Calculated properties

Au2ZnSiH8 in P3m1, #156 was studied in r2SCAN+D3(BJ), where its volume per atom equals 13.5 Å3/atom.
Within DFT-PBEsol, Pb2CdS2Se in P3m1, #156 is found to have a volume per atom of 24.4 Å3/atom.
WS3 (tungsten sulfide) in P4/mbm, #127 was studied in PET-OMat-S (machine-learned potential) (remark: doubtful: it relaxed to a cell whose proportions differ from the given one's by over 8%), where its volume per atom equals 40.2 Å3/atom.
In3GaSbP3 in R3m, #160 (-1.5% (0001) biaxial strain) was studied in DFT-PBE, where its volume per atom equals 26.7 Å3/atom.
Within PET-MAD-S 1.6 (machine-learned potential), tetragonal SrHfO3 is found to have a volume per atom of 13.7 Å3/atom.
MoSiC2 in P63mc, #186 (+2% (0001) biaxial strain) was studied in MACE-MPA-0 (machine-learned potential), where its volume per atom equals 11.9 Å3/atom.
SnSb2Te4 in I-4m2 (at 4 GPa) was studied in DFT-PBE, where its volume per atom equals 31.4 Å3/atom. In experiments on SnSb2Te4 (R-3m) at ambient pressure, the volume is 31.94 Å³/atom (diffraction).
Within DFT-PBEsol, HfZrTi2Ge4Si4 in C2 (-2.4% uniaxial strain along [100]) is found to have a volume per atom of 15.5 Å3/atom.
Within r2SCAN+rVV10, beta-Pt2Si (+2.4% [0001] uniaxial strain) is found to have a volume per atom of 14.6 Å3/atom. When unstrained Pt2Si (I4/mmm) is measured, the volume is 15.49 Å³/atom (diffraction).
Within DFT-PBEsol, VNbO4 in Cmmm is found to have a volume per atom of 10.8 Å3/atom.
Within MACE-MPA-0 (machine-learned potential), hexagonal LaCl3 (+3.6% (0001) biaxial strain) is found to have a volume per atom of 28.6 Å3/atom.
Within DFT-PBE, MnCo2Ge (manganese cobalt germanide) in Fm-3m, #225 is found to have a volume per atom of 11.8 Å3/atom.